## Ca1 Cu1 Ge2 Si1 Sr1 (space group Fmmm), neutral Ca on the Sr site (CaSr), supercell of 24 atoms
HSE06 results
electronic density of states near the Fermi level (within about 0.4 eV): 0.158 states/eV per atom

## Pt1 Si3 Y2 (space group P6/mmm)
r²SCAN+rVV10 results
electronic density of states near the Fermi level (within about 0.4 eV): 0.309 states/eV per atom

## nickel monosilicide (NiSi) (space group Pmmn), Pd substituting for Ni (PdNi), 1 out of 16
r²SCAN+rVV10 results
electronic density of states near the Fermi level (within about 0.4 eV): 0.264 states/eV per atom

## Hf2 Pd9 Zr1 (space group P4/mmm), neutral H interstitial defect (H_i), supercell of 24 atoms
r²SCAN+SOC results
remark: doubtful: the average over energy may be far from the value at the Fermi level itself, and can even change the other way
electronic density of states near the Fermi level (within about 0.4 eV): 0.274 states/eV per atom

## F6 Rh1 Sr1 (space group R-3m)
r2SCAN results
a: 7.215 angstrom
lattice constant c: 6.960 angstrom
ρ_calc: 4.834 g/cm3
average nearest-neighbour interatomic distance: 2.005 angstrom
shortest interatomic contact: 1.912 angstrom

## Au5Ag (space group Amm2)
HSE06 results
remark: doubtful
electronic density of states near the Fermi level (within about 0.4 eV): 0.258 states/eV per atom

## Co1 Fe7 Mn2 (space group P1)
MACE-MPA-0 (machine-learned potential) results
B0: 148 GPa

## Bi1 Cu1 Mo2 O8 (space group P1), neutral Bi interstitial (Bi_i), supercell of 36 atoms
PBEsol+U results
total spin magnetic moment of the cell: 1.001 μ_B
maximum site-projected spin moment: 0.885 μ_B

## Ga1 O3 Sc1 (space group C2/c), (001) facet, film 7.9 angstroms in thickness
HISS results
remark: doubtful: it includes the strain energy of another functional's geometry
E_surf: 1.49 J/m2

## SrV3O8 (space group C2/m)
r2SCAN results
electronic density of states near the Fermi level (within about 0.4 eV): 0.138 states/eV per atom
electron spin polarization in an energy window around EF: 97.85 %
maximum site-projected spin moment: 0.790 μ_B

## Zr4NO (space group I41md)
SevenNet-0 (machine-learned potential) results
average volume per atom: 16.4 Å³/atom

## TaMn2B4 (space group Immm), (010) surface, 7.8 Å film
vdW-DF2 results
net magnetization: 0.49 μ_B/atom

## Ca2 In3 O8 Sc1 (space group Cm)
PBEsol results
remark: doubtful
harmonic average of the effective mass of holes over crystal directions: 2.368 m₀

## WVMo2Se8 (space group Cm)
rev-vdW-DF2 results
average volume per atom: 20.2 Å³/atom

## A-type Y2O3 (space group P-3m1), As substituting for O (4-fold site), 3.7% As
r2SCAN results
a: 3.739 angstrom
lattice constant c: 5.872 angstrom
⟨d⟩ from the doped site to its 4 NNs: 2.668 angstrom
relative change in volume per atom: 5.061 %

## Al1 Ir1 Mn1 Nb1 (space group F-43m), (110) facet, film 8.6 angstroms in thickness
r2SCAN results
electronic density of states near the Fermi level (within about 0.2 eV): 0.437 states/eV per atom
electron spin polarization in an energy window around EF: 16.61 %
maximum site-projected spin moment: 3.995 μ_B

## K2 Sb2 Se1 Te3 (space group P1), neutral Se on the Te site (SeTe) (site 2 of 3), pure-element reservoirs, 32-atom supercell
MS1 results
remark: doubtful: it includes the strain energy of another functional's geometry
defect formation enthalpy ΔHf: -0.44 eV

## D019 MoCo3, Zn substituting for Co (ZnCo), 1 out of 18
r2SCAN results
remark: doubtful
substitutional energy: 0.44 eV

## Hf2FeCoNi5 (space group P-1)
PBEsol results
ΔHf: -0.42 eV per atom

## GdNbO4 (space group C2/c), Sn substituting for Nb, 1 in 4
HSE06 results
computed largest gap near EF: 4.591 eV
computed HOMO-LUMO energy gap ΔEHL: 0.142 eV
total spin magnetic moment of the cell: 27 μ_B
maximum site-projected spin moment: 6.938 μ_B
expt.: undoped GdNbO4 (monoclinic fergusonite, C2/c): band gap 4.93 eV (powder, UV-vis diffuse reflectance)

## Mo1 Nb2 Ta1 W2 (space group Amm2)
HSE06 results
electronic density of states near the Fermi level (within about 0.4 eV): 0.605 states/eV per atom

## Pd3 Si4 Y2 Zn1 (space group P-4m2), Ag substituting for Pd (AgPd) (4-fold site), 1 out of 12
r2SCAN results
electronic density of states near the Fermi level (within about 0.4 eV): 0.303 states/eV per atom

## LaRhGa3 (space group I4mm), (100) surface, 8.6 Å film
HSE06 results
remark: doubtful: it includes the strain energy of another functional's geometry
E_surf: 1.16 J/m2

## LaPdZnGe2 (space group I-4m2), Ni substituting for Zn, 1 in 5
HSE06 results
electronic density of states near the Fermi level (within about 0.4 eV): 0.272 states/eV per atom

## Cs1 Mo3 S3 (space group P6_3/m)
r2SCAN results
average volume per atom: 24.3 Å³/atom

## Be8Se7O (space group P3m1)
r2SCAN results
ρ_calc: 4.235 g/cm3
average nearest-neighbour interatomic distance: 2.052 angstrom
a: 7.082 angstrom
lattice constant c: 5.786 angstrom
mean O–neighbor distance (4 nearest neighbors): 1.780 angstrom
mean Se–neighbor distance (4 nearest neighbors): 2.237 angstrom

## N5 Nb3 Ti2 (space group I4/mmm)
LDA results
electronic density of states near the Fermi level (within about 0.2 eV): 0.434 states/eV per atom

## H2 Hf1 Te1 (space group R3m)
HSE06 results
computed largest gap near EF: 0.799 eV
computed HOMO-LUMO energy gap ΔEHL: 0.799 eV

## MgSnN2 (space group I-42d), (110) surface, 3.4 Å film
HSE06 results
E_vac − E_CBM: 3.78 eV

## Co3 Fe3 Mn1 (space group Fmm2)
LDA results
electronic density of states near the Fermi level (within about 0.4 eV): 1.401 states/eV per atom
electron spin polarization in an energy window around EF: -21.49 %
maximum site-projected spin moment: 2.402 μ_B

## InGa3Se4Te2 (space group Cm), neutral Te vacancy (next to 1 Ga and 2 In), 30-atom cell, from the pure elements
PBEsol results
defect formation enthalpy ΔHf: 1.47 eV

## Fe2 Ni6 Pd1, film with its surfaces parallel to the (001) planes, about 7 Å thick, orientation given in the ordered crystal's axes, with cobalt in place of the outermost nickel
r2SCAN results
net magnetization: 1.47 μ_B/atom